Simulation summary

MACE-MPA-0 (machine-learned potential) gives Sc3InO6 (R-3) a lowest Γ-point phonon frequency excluding acoustic modes (imaginary reported as negative) of 108.8 cm⁻¹. r2SCAN predicts that YMg2SbO6 (R3) (keeping the YCd2SbO6 lattice) has a lowest Γ-point phonon frequency excluding acoustic modes (imaginary reported as negative) of 141.9 cm⁻¹, a relative permittivity ε_r (electronic contribution, averaged over directions) of 3.641, an orientationally averaged refractive index in the long-wavelength limit of 1.908 and an optical anisotropy Δn (n_e − n_o) of -0.039. PET-OMat-S (machine-learned potential) gives Sn3SiO8 (R-3) a c44 of 92.91 GPa, a Hill-averaged Poisson ratio of 0.281, a longitudinal sound speed in the polycrystalline material of 7.322 km s⁻¹, a speed of sound (shear waves, polycrystal) of 4.043 km s⁻¹ and a θ_D from elastic constants of 613.7 K. PBEsol gives FeCo3Ni2 (P2/m) a lattice constant a of 4.288 angstrom, a unit cell dimension b of 2.446 angstrom, a c of 6.027 angstrom, a density of 9.196 g/cm³, an avg. NN distance r_NN of 2.446 angstrom and an interaxial angle β in the conventional cell of 90.73 degrees. LDA gives WPt8 (I4/mmm) an average DOS within approximately ±0.2 eV of the Fermi level of 0.885 states/eV per atom. HSE06 gives BaO (P6_3mc) a calculated min. direct gap of 3.782 eV. Measurements on BaO (NaCl type, Fm-3m) find a smallest direct gap of 3.98 eV (single crystal, 2 K, direct gap at X point). PBEsol predicts that Gd2B (R-3m) has an average DOS within approximately ±0.2 eV of the Fermi level of 1.564 states/eV per atom, a mean magnitude of the group velocity on the Fermi surface of 1.638 10⁵ m/s, a degree of spin polarisation around E_F of -3.79 %, a c11 of 44.55 GPa, a c12 of 47.58 GPa and a c13 of 23.94 GPa. r2SCAN predicts that K2SCl4IBr (I4) has a cell volume per atom of 29.5 Å3/atom. LDA gives MgCN2 (R-3m) a cell volume per atom of 10.6 Å3/atom. r2SCAN predicts that chalcopyrite CuInS2 (I-42d) has a calculated band gap of 0.36 eV. Experimentally, it has a band gap of 1.55 eV (chalcopyrite, single crystal, optical absorption). PBEsol gives Na3La3S3Te2Se (Cm) a m_h* (harmonic average over directions) of 0.804 m₀, a Voigt–Reuss–Hill shear modulus of 19.34 GPa, an E_VRH of 49.03 GPa, a Hill-averaged Poisson ratio of 0.268 and a longitudinal sound speed in the polycrystalline material of 3.670 km s⁻¹. PET-OMAD-S+D3(BJ) (machine-learned potential) predicts that AgAlO2 (P63/mmc) (+1.5% uniaxial strain along [1-100]) has a cell volume per atom of 10.8 Å3/atom. When unstrained AgAlO2 (P63/mmc) is measured, the volume is 11.09 Å³/atom (diffraction). HISS+SOC gives RbKP2F8 (C2) (on the lattice of RbKAs2F8) a calculated band gap of 6.95 eV. PET-OMat-S (machine-learned potential) gives Ba2AuSb (Amm2) a θ_D from elastic constants of 134.2 K. HSE06 gives BaCaGa (P4/nmm) a c33 of 30.62 GPa, a c44 of 7.34 GPa, a Hill-averaged Poisson ratio of 0.266, a longitudinal sound speed in the polycrystalline material of 3.049 km s⁻¹, a speed of sound (shear waves, polycrystal) of 1.722 km s⁻¹ and a θ_D from elastic constants of 171.4 K. r2SCAN+rVV10 gives Hf2Ti3Ir (R-3m) an average DOS within approximately ±0.4 eV of the Fermi level of 1.221 states/eV per atom. B1WC predicts that AlBN2 (R3m) (at 1.5 GPa) has a calculated min. direct gap of 5.281 eV. r2SCAN+rVV10 gives Fe2Co3Ge (P-3m1) (uniaxial strain ε = -1% along [0001]) a cell volume per atom of 11.4 Å3/atom. PBEsol gives TaNb2N3 (R32) a Voigt–Reuss–Hill shear modulus of 237.4 GPa, an E_VRH of 579.8 GPa, a c11 of 625.8 GPa, a c12 of 220.6 GPa, a c13 of 152.5 GPa and a c33 of 826.1 GPa. r2SCAN+rVV10 gives Ta2IrCo5 (Amm2) an E_form of -0.18 eV per atom. LDA (VWN) predicts that Cs2SrF4 (I4/mmm) (at 2 GPa) has a calculated band gap of 5.59 eV. MACE-MPA-0 (machine-learned potential) predicts that CaLaRhNi (Amm2) has an E_form of -0.44 eV per atom. HSE06 gives NbCoMo4 (Cmm2) a lowest Γ-point phonon frequency excluding acoustic modes (imaginary reported as negative) of -47.41 cm⁻¹. r2SCAN gives BaMgAg (P-6m2) (remark: without LO-TO splitting) a highest optical phonon frequency at Γ of 196 cm⁻¹. revTPSS predicts that Ga2AlSb3 (Cmc2_1) (remark: doubtful: it includes the strain energy of another functional's geometry) has an E_form of -0.09 eV per atom. PET-OMAD-S (machine-learned potential) predicts that LaCu2Al3 (P6/mmm) has a Voigt–Reuss–Hill shear modulus of 56.11 GPa, an E_VRH of 138.7 GPa, a c11 of 153.3 GPa, a c12 of 46.31 GPa, a c13 of 54.06 GPa and a c33 of 174.8 GPa. r2SCAN predicts that Cu2HgGeS2Te2 (Fmm2) (biaxial ε_∥ = -1.6%, (010) plane) has an average DOS within approximately ±0.2 eV of the Fermi level of 0.046 states/eV per atom, an energy relative to the unstrained structure of 4.300 meV atom⁻¹ and an average in-plane normal stress (+ tensile, − compressive) of -1.815 GPa. LDA gives Sr3CaMg2 (P4/mmm) (on the lattice of Ba3CaMg2) an average DOS within approximately ±0.2 eV of the Fermi level of 1.074 states/eV per atom. PBEsol gives ZrCu4Ga (F-43m) an E_form of -0.16 eV per atom. SCAN+rVV10 predicts that C2ClNO (P-1) (at 3 GPa) has a cell volume per atom of 13.8 Å3/atom. r2SCAN predicts that KLiCdO2 (C2/m) (remark: without LO-TO splitting) has a highest optical phonon frequency at Γ of 520 cm⁻¹. vdW-DF-cx predicts that Mn2GeS4 (I-42m) has a highest spin moment of any atom of 3.793 μB. As measured, Mn2GeS4 (orthorhombic, Pnma) has an ordered moment of 4.7 μB (for Mn, 4.2 K).